DFT results

Q: What does PBE give for a sheet of MoW3Se6Te2?
A: The calculated bandgap is 1.38 eV.

Q: What does PBEsol give for hexagonal BaZrIr6Si4 in P6/mmm, no. 191?
A: The average volume per atom is 16.4 Å^3/atom.

Task: estimate the LDA result for trigonal In6N2As3Sb in P3m1, no. 156 (under uniaxial strain of -2% in the [11-20] direction).
Answer: average volume per atom 23.7 Å^3/atom

Q: What does SCAN give for ThCr2Si2-type BaRu2As2 in I4/mmm?
A: The calculated bandgap is 0.00 eV.
Measurements on BaRu2As2 (I4/mmm) find a band gap of 0 eV (metallic, no gap).

Task: estimate the PBE result for rhombohedral Sc4InN5 in R-3m, no. 166 (biaxially strained by -0.75% in the (10-10) plane).
Answer: hole effective mass (harmonic mean over directions) 0.394 m_e, strain energy 1.934 meV atom⁻¹ and average in-plane stress (tensile positive) -3.304 GPa

Task: estimate the WC result for cubic GeSnO3 in Pm-3m, no. 221.
Answer: average volume per atom 12.8 Å^3/atom

Q: What does PBE0@PBE give for orthorhombic MgSiN2 in Pna21 (+2.4% biaxial strain in the (010) plane, other dimensions held)?
A: The calculated bandgap is 5.72 eV.
In experiments on unstrained MgSiN2 (Pna21), the band gap is 5.6 eV (X-ray emission and absorption).

Task: estimate the PBE0@PBE result for monoclinic Al4P3As in Cm, no. 8 (+3.6% (001) biaxial strain, out-of-plane dimension fixed).
Answer: calculated minimum direct band gap 3.046 eV

Q: What does PBEsol give for CoFe in Cmmm (-3% biaxial strain in the (001) plane)?
A: The total magnetic moment per atom is 2.11 μ_B/atom.
Measurements on unstrained CoFe (CsCl type (B2), Pm-3m) find a saturation moment per atom of 2.35 μB (atomically ordered).

Task: estimate the rev-vdW-DF2 result for rhombohedral MgSnO3 in R3m, no. 160 (biaxially strained by -1% in the (0001) plane).
Answer: average volume per atom 13.8 Å^3/atom

Task: estimate the PBE result for hexagonal WAl5 in P6_322, no. 182.
Answer: average volume per atom 15.5 Å^3/atom

Task: estimate the PBE result for AlB2-type YB2 (biaxially strained by +0.8% in the (0001) plane).
Answer: average volume per atom 12.2 Å^3/atom
As measured, unstrained YB2 (P6/mmm) has a volume of 11.98 Å³/atom (diffraction).

Task: estimate the PBEsol result for Ag3Cu3Sn2 in Pmm2.
Answer: maximum first-shell Ag–neighbour separation r_max 3.017 Å

Task: estimate the LDA result for trigonal MgCdZn2O4 in P3m1, no. 156 (external pressure of 16 GPa).
Answer: lattice parameter a 3.151 Å, c-axis lattice parameter 10.52 Å, volumetric mass density 6.084 g/cm³, mean NN distance 1.911 Å, smallest first-neighbour distance of oxygen 1.868 Å and maximum first-shell O–neighbour separation r_max 2.106 Å

Task: estimate the PBEsol result for trigonal Co6Pd in P-3m1, no. 164 (biaxially strained by -0.75% in the (0001) plane).
Answer: strain perpendicular to the (0001) plane 0.474 %

Task: estimate the PBEsol result for rhombohedral CdB2HfO6 in R-3, no. 148 (external pressure of 3 GPa).
Answer: relative change in volume ΔV/V0 -2.082 %